Formula	Symmetry	System	Theory	Remark	Result	measured
ReScCaSrO6	#216	-	DFT (PBE)	doubtful: it includes the strain energy of another functional's geometry	formation energy -2.60 eV per atom	-
BiSbSeTe2	-	sheet	PBE0@PBE	-	calculated minimum direct band gap 2.004 eV	-
MoZrC2	#123	+1.5% uniaxial strain along [001]	DFT (PBEsol)	-	D(E) averaged from about 0.2 eV below to about 0.2 eV above E_F 0.425 states/eV per atom; average Fermi velocity 6.250 10⁵ m/s; E_strained − E_unstrained 4.511 meV atom⁻¹; uniaxial stress (+ tensile, − compressive) 8.242 GPa	-
BaBrI	#216	at 4 GPa	DFT (PBEsol)	-	V/N 36.7 Å^3/atom	-
ordered Hf0.5Zr1.5NbN3	#156	-	DFT (r2SCAN)	-	formation energy -1.65 eV per atom	-
Ag2Cu7Sn2Bi	P3m1	-	SevenNet-l3i5 (machine-learned potential)	doubtful: it relaxed to a cell whose proportions differ from the given one's by over 8%	c11 124.4 GPa; c12 95.38 GPa; c13 70.67 GPa; c33 89.67 GPa; c44 -0.99 GPa	-
GaAlP2	R3m	at 6 GPa	PBEsol+SOC	doubtful: the k-points may have missed a band edge, or a crossing of bands	effective mass of electrons 0.35 m_0	-
Rh3Pd	#221	-	WC	-	V/N 13.9 Å^3/atom	-
VSeTe	-	isolated sheet, +0.75% uniaxial strain in its plane, at right angles to a shortest lattice vector	DFT (PBEsol)	-	mean nearest-neighbour (NN) spacing 2.540 Å; out-of-plane distance between the outermost atoms 3.316 Å; d_min(V–first shell) 2.463 Å; d_max from V to its first coordination shell 2.700 Å; transverse in-plane strain ε_trans -0.242 %	-
Sn3Si4C5Ge2	#8	-2.4% biaxial strain in the (001) plane	DFT (PBEsol)	-	length of lattice vector a 12.94 Å; unit cell dimension b 3.093 Å; cell parameter along the c axis 10.20 Å; density 5.485 g/cm³; mean nearest-neighbour (NN) spacing 2.026 Å; d_min(C–first shell) 1.833 Å	-
Pb2SbNbO6	Amm2	+2.4% biaxial strain in the (001) plane, other dimensions held	DFT (PBE)	-	calculated band gap E_g 1.80 eV	-
ordered Nb0.25Ta0.75Si	#25	-	DFT (PBE)	doubtful: it includes the strain energy of another functional's geometry	formation energy -0.30 eV per atom	-
Fe2CuAuAs2	#115	-	DFT (PBE)	-	formation energy 0.18 eV per atom	-
ordered MoSe0.5Te1.5	#156	+1.5% biaxial strain in the (0001) plane	rev-vdW-DF2	-	hole eff. mass (directional harmonic avg.) 1.371 m_0; avg. in-plane stress (+ = tension) 2.325 GPa	-
vanadium pentoxide	#25	-	DFT (LDA)	-	V/N 10.1 Å^3/atom	V2O5 (Pmmn): volume 12.91 Å³/atom (diffraction)
Ge2O3	#14	-	MACE-MPA-0 (machine-learned potential)	-	formation energy -1.49 eV per atom	-
CuNi	#141	+2.25% biaxial strain in the (001) plane	MACE-MPA-0 (machine-learned potential)	-	E_strained − E_unstrained 4.747 meV atom⁻¹; avg. in-plane stress (+ = tension) 2.814 GPa	-
FeAlBi2O6	#146	-1.5% uniaxial strain along [0001]	HSEsol	not the ground state	net magnetic moment μ 0.50 μ_B/atom	-
Nb4Ta2AsP5	#8	+2% uniaxial strain along [010]	DFT (r2SCAN)	-	E_strained − E_unstrained 4.533 meV atom⁻¹; uniaxial stress (+ tensile, − compressive) 4.832 GPa	-
W2MoSi6	C2/m	-1.2% uniaxial strain along [001]	SevenNet-l3i5 (machine-learned potential)	-	E_strained − E_unstrained 0.763 meV atom⁻¹; uniaxial stress (+ tensile, − compressive) -1.453 GPa	-
AlNaTe2	#140	-	WC	doubtful	hole eff. mass (directional harmonic avg.) 0.481 m_0	-
Cd6SSe5	#8	-	DFT (PBE)	-	formation energy -0.63 eV per atom	-
cesium niobate	#38	-	DFT (PBE)	-	lowest Γ-point phonon frequency excluding acoustic modes (imaginary reported as negative) 71.12 cm⁻¹; average electronic part of the relative permittivity 3.404; directionally averaged long-wavelength refractive index 1.845	-
MoTiWS6	-	isolated sheet, -1% uniaxial strain in its plane, at right angles to a shortest lattice vector	PW91	-	ionization potential 6.20 eV	-
AlScMgO4	#160	+1.5% biaxial strain in the (0001) plane, other dimensions held	DFT (PBE)	-	ε(0) 15.2	-
ordered Mg0.5Hg0.5F2	#65	+1.6% biaxial strain in the (100) plane	DFT (PBE)	-	d_max from Mg to its first coordination shell 2.092 Å; (100) out-of-plane strain -0.909 %	-
AuFe2Mn	#25	-	DFT (PBE)	not the ground state	D(E) averaged from about 0.2 eV below to about 0.2 eV above E_F 0.883 states/eV per atom; average Fermi velocity 2.807 10⁵ m/s; electron spin polarization in an energy window around E_F -46.65 %; largest on-site spin moment 3.440 μ_B	-
cubic CsSnBr3	Pm-3m	-	PBEsol+D3	-	bulk modulus B_0 27 GPa	-
Si2N2O	Cmc21	-1.2% biaxial strain in the (001) plane	DFT (PBE)	-	V/N 12.0 Å^3/atom	unstrained Si2N2O (Cmc21): volume 11.82 Å³/atom (diffraction)
Hf3Si3N8	#174	-	HSE06@PBE	-	calculated minimum direct band gap 3.568 eV	-
Au3CsNI	#156	-	DFT (PBE)	doubtful: it includes the strain energy of another functional's geometry	formation energy 0.09 eV per atom	-
ordered Si0.875Ge0.125	#215	-1.2% biaxial strain in the (001) plane	HSE06@PBE	-	calculated band gap E_g 0.86 eV	-